* thortveitite (Sc2Si2O7) (C2/m), +1% biaxial strain in the (001) plane: PET-OMAD-S (machine-learned potential) atomic volume 11.6 A^3/atom [observed: unstrained Sc2Si2O7 (C2/m): volume = 11.47 Å³/atom (diffraction)]